## Ge2O8SiZr (C2), (001) plane strained biaxially by +3%
rigid-ion Morse (force field) results
volume: 21 Å³ per atom

## ordered Ge0.25Si0.75 (P-4m2)
DFT (LDA) results
volume: 20 Å³ per atom

## Li2GaAlO4 (C2/m), +2% biaxial strain in the (001) plane
SevenNet-l3i5 (machine-learned potential) results
volume: 9 Å³ per atom

## ordered Sr0.75Ca0.25Se (Cmmm)
DFT-PBE results
volume: 30 Å³ per atom

## Ca3Cd (Fm-3m)
PET-OMat-S (machine-learned potential) results
volume: 33 Å³ per atom

## Mn4O3S3 (R32), (0001) plane strained biaxially by +3%
DFT-PBE results
volume: 14 Å³ per atom

## α-gallium arsenate (P3121), (11-20) plane strained biaxially by +1.5%
MACE-MPA-0 (machine-learned potential) results
volume: 15 Å³ per atom
experimental value: unstrained GaAsO4 (P3121): volume 13.61 Å³/atom (173 K, diffraction)

## C2Ge4Si5Sn (Cm), +2.4% uniaxial strain parallel to [100]
DFT (LDA) results
volume: 18 Å³ per atom

## Cu5NiSn2 (Pmm2)
DFT-PBEsol results
volume: 14 Å³ per atom

## Co2NiSi6 (Immm)
optB88-vdW results
volume: 13 Å³ per atom

## FNNi2 (P-4m2)
DFT-PBEsol results
volume: 10 Å³ per atom

## Be5Sc (P6/mmm)
PET-MAD-S 1.6 (machine-learned potential) results
volume: 10 Å³ per atom

## NaCuH2O2 (P-4m2)
MACE-MPA-0 (machine-learned potential) results
volume: 11 Å³ per atom

## Al6Ni2PtRh3 (P4mm)
r2SCAN+rVV10 results
volume: 13 Å³ per atom

## MoN2Zr (P-6m2), (0001) plane strained biaxially by +1%
DFT-PBEsol results
volume: 11 Å³ per atom

## Cu3S3SeV (R3m), (0001) plane strained biaxially by +2.25%
DFT-PBEsol results
volume: 20 Å³ per atom